{"compound": "TiMo5RuAg", "space_group": "Pmm2", "method": "r2SCAN", "average volume per atom [Å3/atom]": 16}
{"compound": "CdO", "space_group": "Fm-3m", "system": "-0.8% uniaxial strain along [001]", "method": "r2SCAN-L", "average volume per atom [Å3/atom]": 13, "observed": "unstrained CdO (Fm-3m): volume 12.95 Å³/atom (diffraction)"}
{"compound": "α-AuTi3", "space_group": "Pm-3m", "method": "MS-B86bl", "average volume per atom [Å3/atom]": 17, "observed": "volume 17.83 Å³/atom (diffraction)"}
{"compound": "Ba3Sr3B2P2O6", "space_group": "P-6m2", "method": "MACE-MPA-0 (machine-learned potential)", "average volume per atom [Å3/atom]": 21}
{"compound": "Ta3Nb2CN4", "space_group": "P-6m2", "method": "r2SCAN-L", "average volume per atom [Å3/atom]": 11}
{"compound": "Bi3S3O2", "space_group": "I4/mmm", "system": "-1.5% uniaxial strain along [100]", "method": "HSE06+D3(BJ)", "average volume per atom [Å3/atom]": 20, "observed": "unstrained Bi3S3O2 (I4/mmm): volume 20.31 Å³/atom (diffraction)"}
{"compound": "CuCrO2", "space_group": "Cmcm", "method": "SOGGA", "average volume per atom [Å3/atom]": 10, "observed": "CuCrO2 (R-3m): volume 10.91 Å³/atom (diffraction)"}
{"compound": "Hf2Mn3Ga", "space_group": "R-3m", "system": "+0.5% biaxial strain in the (0001) plane", "method": "PET-OMat-S (machine-learned potential)", "average volume per atom [Å3/atom]": 15}
{"compound": "PbSn5Te6", "space_group": "C2/m", "method": "PBEsol", "average volume per atom [Å3/atom]": 31}
{"compound": "Nb2TaMo3", "space_group": "Cmm2", "method": "PET-OMAD-S (machine-learned potential)", "average volume per atom [Å3/atom]": 16}
{"compound": "Ga2S2Se", "space_group": "I41md", "method": "vdW-DF3-opt2", "average volume per atom [Å3/atom]": 24}
{"compound": "ordered Sn0.375Si0.125Ge0.5", "space_group": "Amm2", "system": "+1% biaxial strain in the (100) plane", "method": "HSE06", "average volume per atom [Å3/atom]": 27}
{"compound": "In2Al2P3As", "space_group": "P-4m2", "system": "+1.5% uniaxial strain along [110]", "method": "GFN1-xTB (tight binding)", "average volume per atom [Å3/atom]": 24}
{"compound": "CaSb2O6", "space_group": "C2/m", "method": "r2SCAN", "average volume per atom [Å3/atom]": 14, "observed": "CaSb2O6 (P-31m): volume 13.27 Å³/atom (294 K, diffraction)"}
{"compound": "HgZn4S3Te2", "space_group": "Imm2", "method": "Stillinger-Weber (force field)", "average volume per atom [Å3/atom]": 24}
{"compound": "NiAs-type NbS", "space_group": "P63/mmc", "system": "+1% uniaxial strain along [1-100]", "method": "mBEEF", "average volume per atom [Å3/atom]": 15, "observed": "unstrained NbS (P63/mmc): volume 15.42 Å³/atom (diffraction)"}
{"compound": "Ba4ZnCuO6", "space_group": "C2/m", "method": "r2SCAN", "average volume per atom [Å3/atom]": 17}
{"compound": "BiAsSe3", "space_group": "R3m", "system": "at 1 GPa", "method": "r2SCAN+rVV10", "average volume per atom [Å3/atom]": 25}
{"compound": "NbZn2", "space_group": "P6/mmm", "method": "r2SCAN", "average volume per atom [Å3/atom]": 15, "observed": "NbZn2 (P63/mmc): volume 15.02 Å³/atom (diffraction)"}
{"compound": "cubic MnZrF6", "space_group": "Fm-3m", "system": "-0.5% biaxial strain in the (001) plane", "method": "PET-OMat-S (machine-learned potential)", "average volume per atom [Å3/atom]": 18}
{"compound": "GeSi5C6", "space_group": "P31m", "method": "PBEsol", "average volume per atom [Å3/atom]": 11}
{"compound": "Ge5Sn", "space_group": "I-4m2", "method": "PBEsol", "average volume per atom [Å3/atom]": 25}
{"compound": "Al3GaPSb3", "space_group": "Amm2", "method": "SCAN+rVV10", "average volume per atom [Å3/atom]": 27}
{"compound": "Ca2Cu4Se3S", "space_group": "Cm", "method": "PET-MAD-S 1.6 (machine-learned potential)", "average volume per atom [Å3/atom]": 19}